First-principles data

We ran r2SCAN meta-GGA on Pt4LaSi (No. 191) and found that its volumetric mass density is 14.42 g cm⁻³, its cohesive energy per atom is 6.21 eV/atom and its density of states at the Fermi level is 0.41 per eV per atom.
When Ti2ZrCl6 (No. 162) is calculated with r²SCAN+rVV10, the net magnetization is 0.00 μB per atom.
When Ag3AsS4 (No. 121) is calculated with r²SCAN+rVV10, the heat of formation is -0.12 eV/atom.
We ran r²SCAN+rVV10 on Ba2CuO4H2 (No. 15) and found that its heat of formation is -1.92 eV/atom.
When CoO2 (P42/mnm) is calculated with r2SCAN meta-GGA, the volume is 8.5 A^3/atom. Measurements on CoO2 (Cm) find a volume of 10.12 Å³/atom (diffraction).
When TaZrYO6 (No. 7) (no spin) is calculated with r2SCAN meta-GGA, the heat of formation is -3.57 eV/atom.
We ran HSE06 hybrid DFT on BiSrLi (No. 62) and found that its net magnetization is 0.00 μB per atom.
We ran r2SCAN meta-GGA on ScF3 (No. 227) (no spin) and found that its heat of formation is -4.23 eV/atom. As measured, ScF3 (Pm-3m) has a formation enthalpy of -389.4 kcal/mol (298 K).
We ran r²SCAN+rVV10 on CsAsSO6 (No. 11) and found that its volume is 15.3 A^3/atom.
When K3Y(BO3)2 (Pnnm) is calculated with HSE06 hybrid DFT, the theoretical direct gap Eg^dir is 4.87 eV.
When MnSnF6 (R-3) is calculated with r2SCAN meta-GGA, the heat of formation is -2.82 eV/atom.
We ran r²SCAN+U+rVV10 on TiCl3 (No. 12) and found that its volume is 24.2 A^3/atom. Experiment gives it a volume of 23.39 Å³/atom (diffraction).
When MoTl3Cl5 (No. 67) is calculated with r²SCAN+U+rVV10, the theoretical bandgap energy is 2.29 eV.
When Lu2Mn2O7 (Fd-3m) is calculated with r²SCAN+U, the volumetric mass density is 8.04 g cm⁻³.
When ZnCa3Si5O14 (No. 150) is calculated with HSE06 hybrid DFT, the theoretical direct gap Eg^dir is 6.13 eV and the volumetric mass density is 3.44 g cm⁻³.
We ran r2SCAN meta-GGA on GdSr2TlTe4 (No. 139) and found that its volume is 36.2 A^3/atom.